Simulation summary

compound	symmetry	case	functional	remark	atomic volume [Å^3/atom]	measured
hexagonal NaBC	No. 187	-	LDA	-	9.2	-
tetragonal BaIn<sub>2</sub>Ga<sub>2</sub>	No. 139	under 2 GPa pressure	r²SCAN	-	24.9	-
tetragonal MgScIrPt	No. 99	-	r²SCAN	-	16.1	-
monoclinic Zn<sub>2</sub>SnSeS<sub>3</sub>	No. 8	-	PET-OMat-S (machine-learned potential)	-	24.2	-
cubic Ba<sub>2</sub>TlNbO<sub>6</sub>	No. 225	-	PBEsol	-	14.8	-
orthorhombic TiV<sub>2</sub>Co<sub>6</sub>Sn<sub>3</sub>	No. 71	under 8 GPa pressure	PBEsol	-	12.7	-
Hf3TiPb2	Fmm2	-	r²SCAN	-	22.4	-
Ag3HfF7	Cm	-	PBEsol	-	14.5	-
NiAs-type BaO	-	-2% (11-20) biaxial strain	rigid-ion Morse (force field)	-	20.5	-
orthorhombic V<sub>2</sub>TiWS<sub>8</sub>	No. 25	-	r2SCAN+D3(BJ)	-	17.9	-
rhombohedral CdHg<sub>4</sub>Zn<sub>3</sub>S<sub>8</sub>	No. 160	-	r²SCAN	-	23.4	-
α-KrF2	I4/mmm	at 8 GPa	r2SCAN+rVV10	-	14.0	-
trigonal HgZnSeTe	No. 156	-	PET-OMat-S (machine-learned potential)	-	30.1	-
tetragonal Cs<sub>2</sub>MgI<sub>4</sub>	No. 139	-	r²SCAN	-	46.8	-
orthorhombic Ta<sub>5</sub>Fe	No. 65	-	SCAN+rVV10	-	16.2	-
tetragonal Ta<sub>2</sub>Ti<sub>2</sub>GeSi	No. 99	-	SOGGA	-	15.5	-
Rb2NaAsCl6	Fm-3m	-	PBEsol	-	27.5	-
SrYPb4	I-4m2	-	optB88-vdW	doubtful: it relaxed to a cell whose proportions differ from the given one's by over 8%	35.2	-
hexagonal FeGe	No. 191	under uniaxial strain of -2.4% in the [1-100] direction	r2SCAN+rVV10	-	14.4	unstrained FeGe (P213): volume 12.89 Å³/atom (diffraction)
hexagonal Ti<sub>3</sub>Mo<sub>3</sub>Ge<sub>2</sub>Si	No. 189	under uniaxial strain of +2% in the [0001] direction	mBEEF	-	15.3	-
orthorhombic TaMo<sub>3</sub>Ru<sub>4</sub>Au<sub>4</sub>	No. 44	-	r²SCAN	-	15.9	-
rhombohedral CsLiS	No. 166	-	PET-OMAD-S (machine-learned potential)	-	31.4	-
orthorhombic SrCu<sub>2</sub>O<sub>3</sub>	No. 59	under uniaxial strain of -1% in the [001] direction	PBEsol	-	12.9	-
tetragonal BaEu<sub>4</sub>Y	No. 123	-	r²SCAN	-	43.9	-